| Crystal | Symmetry | System | Functional | Remark | Atomic volume [A^3/atom] | experiment |
|---|---|---|---|---|---|---|
| hexagonal N<sub>6</sub>Nb<sub>4</sub>TaV | P-6 | - | PBEsol | - | 10.9 | - |
| hexagonal BrCu<sub>2</sub>P | P-6m2 | under an applied pressure of 6 GPa | optB88-vdW | - | 19.0 | - |
| monoclinic ordered Ta<sub>0.5</sub>Nb<sub>0.5</sub>VO<sub>5</sub> | Pm | - | r2SCAN | - | 12.4 | - |
| monoclinic Co<sub>3</sub>NiSi<sub>8</sub> | C2/m | (001)-plane biaxial strain: +0.5% | PBEsol | - | 12.6 | - |
| orthorhombic AgAsIP | Pmm2 | - | PBEsol | - | 22.9 | - |
| cubic K<sub>2</sub>NbO<sub>6</sub>V | Fm-3m | - | SevenNet-0 (machine-learned potential) | - | 12.4 | - |
| tetragonal AsB<sub>2</sub>N | P-4m2 | (110)-plane biaxial strain: +0.5% | GFN1-xTB (tight binding) | - | 9.6 | - |
| KScSTe | R3m | -0.75% uniaxial strain along [11-20] | PBE | - | 27.7 | - |
| WS2 | P63/mmc | +0.5% biaxial strain in the (0001) plane | GFN1-xTB (tight binding) | - | 17.2 | unstrained WS2 (P63/mmc): volume 17.68 Å³/atom (diffraction) |
| tetragonal AsO<sub>8</sub>PSc<sub>2</sub> | I-4m2 | ε_[100] = +1%, uniaxial | PBE | - | 11.5 | - |
| hexagonal lanthanum oxide | - | under an applied pressure of 3 GPa | PET-MAD-S 1.6 (machine-learned potential) | - | 15.9 | La2O3 (Ia-3) at ambient pressure: volume 18.62 Å³/atom (diffraction) |
| orthorhombic PbS<sub>2</sub>Zn | Pmmn | - | LDA | - | 20.4 | - |
| orthorhombic Ti<sub>3</sub>Zn | Pmm2 | (001)-plane biaxial strain: -0.75% | WC | - | 15.8 | - |
| pre-perovskite PbTiO3 | I4/m | - | PET-OMat-S (machine-learned potential) | - | 15.4 | volume 14.65 Å³/atom (293 K, diffraction) |
| orthorhombic ordered Sn<sub>0.5</sub>Si<sub>0.5</sub>O<sub>2</sub> | Cmmm | (010)-plane biaxial strain: +2% | PBE | - | 10.6 | - |
| B2 MnPt | - | under an applied pressure of 10 GPa | PBEsol | - | 13.9 | MnPt (P4/mmm) at ambient pressure: volume 14.66 Å³/atom (diffraction) |
| CdS | P63mc | at 12 GPa | RPBE | - | 22.9 | CdS (F-43m) at ambient pressure: volume 24.81 Å³/atom (diffraction) |
| orthorhombic ordered Hf<sub>0.5</sub>Ti<sub>0.5</sub>NbO<sub>4</sub> | Cmm2 | ε_[001] = +3%, uniaxial | MACE-MPA-0 (machine-learned potential) | - | 12.1 | - |
| gold | - | - | PBEsol | - | 17.0 | volume 16.96 Å³/atom (diffraction) |
| monoclinic HfSb<sub>6</sub>Sr | Cm | - | RPBE | - | 30.7 | - |
| hexagonal zinc sulfide | P6<sub>3</sub>/mmc | - | PET-OMat-S (machine-learned potential) | - | 16.9 | ZnS (P63mc): volume 19.81 Å³/atom (diffraction) |
| rhombohedral antimony | R-3m | - | PBE | - | 32.4 | volume 29.96 Å³/atom (4 K, diffraction) |
| tetragonal ordered CaTe<sub>0.5</sub>Se<sub>0.5</sub> | P4mm | P4mm site ordering, fraction of unlike pairs = 33% | MACE-MPA-0 (machine-learned potential) | - | 29.8 | - |
| trigonal AlNNb | P31m | - | PBE | - | 12.4 | - |
| monoclinic Bi<sub>2</sub>FeO<sub>6</sub>Ru | C2/m | under an applied pressure of 3 GPa | PBEsol | doubtful | 11.8 | - |
| Zn4Ta2O9 | P-3c1 | -1.5% biaxial strain in the (0001) plane | PET-MAD-S 1.6 (machine-learned potential) | - | 10.7 | - |
| trigonal ordered AlSe<sub>0.75</sub>S<sub>0.25</sub> | P3m1 | (0001)-plane biaxial strain: +3% | revPBE+D3(BJ) | - | 24.0 | - |
| orthorhombic GeHf<sub>2</sub>O<sub>8</sub>Ta | Pmm2 | - | MACE-MPA-0 (machine-learned potential) | - | 11.0 | - |
| tetragonal Br<sub>4</sub>Cd<sub>2</sub>F<sub>2</sub>Zn | I4/mmm | - | PBEsol | - | 29.1 | - |
| rhombohedral gallium antimonide | R-3m | - | PBEsol | - | 28.8 | - |
| orthorhombic Al<sub>4</sub>TiW | Amm2 | - | PBE | - | 15.5 | - |
| orthorhombic Cs<sub>6</sub>F<sub>14</sub>SiV | Cmmm | - | PBE+U | - | 21.0 | - |